DFT results

DFT-r2SCAN gives Al(IO3)F2 (P63) a magnetization M of 0.00 μ_B/atom.
DFT-HSE06 predicts that copper chromium oxide (Cu2CrO5) (C2/c) has a highest magnetic moment on any atom of 0.73 μ_B, a Js of 0.00 T and an energetic preference for ferromagnetism over the lowest-lying alternative ordering of -18 meV per magnetic atom.
the RPA on the volume (on r²SCAN's orbitals) predicts that vanadium cobalt boride (VCoB4) (R3m) has an equilibrium volume V0 within the random phase approximation (RPA) of 8.02 A^3/atom.
r²SCAN+rVV10 gives AlCrGeSe5 (P2_1/c) a V/N of 26.0 A^3/atom.
r²SCAN+U gives cesium chromium osmium oxide (CsCr2OsO6) (P6_3/mcm) (remark: the magnetic order is undecided) a highest magnetic moment on any atom of 2.43 μ_B, a Js of 0.00 T and an energetic preference for ferromagnetism over the lowest-lying alternative ordering of -48 meV per magnetic atom.
DFT-r2SCAN gives zinc hafnium ruthenium oxide (ZnHfRuO6) (Pna2_1) (remark: the magnetic order is undecided) a highest magnetic moment on any atom of 0.92 μ_B, a Js of 0.00 T and an energetic preference for ferromagnetism over the lowest-lying alternative ordering of -0.7 meV per magnetic atom.
DFT-r2SCAN gives scandium molybdenum nitride (ScMo2N3) (P-1) a ΔHf of -1.02 eV atom⁻¹.
r²SCAN+U predicts that NiCr2ZrO6 (P-1) has a theoretical density of 5.68 g/cc and a formation energy with respect to competing phases of 60 meV per atom.
DFT-r2SCAN gives NO3Ti4 (Pm-3m) a shear modulus of elasticity of 111 GPa and a modulus of elasticity in tension of 287 GPa.
DFT-r2SCAN gives aluminum molybdenum oxide (Al2MoO6) (P2_1/c) a V/N of 10.5 A^3/atom.
r²SCAN+rVV10 gives InSe (C2/c) a magnetization M of 0.00 μ_B/atom.
r²SCAN+rVV10 predicts that GaSbSe5Sn (P-1) has a ΔHf of -0.46 eV atom⁻¹.
DFT-r2SCAN predicts that titanium copper silicide (TiCu3Si3) (P-1) has a ΔHf of -0.25 eV atom⁻¹.
r²SCAN+rVV10 predicts that high-pressure δ-vanadium pentoxide has a theoretical VBM–CBM gap of 1.64 eV. Measurements on V2O5 (orthorhombic layered (Pmmn)) find an optical gap of 2.38 eV (optical reflectance).
DFT-r2SCAN gives barium silver phosphide (BaAg3P) (Cmcm) (spin-unpolarized) a V/N of 22.6 A^3/atom.
r²SCAN+rVV10 predicts that antiperovskite Ca3OSn has a ΔHf of -1.85 eV atom⁻¹.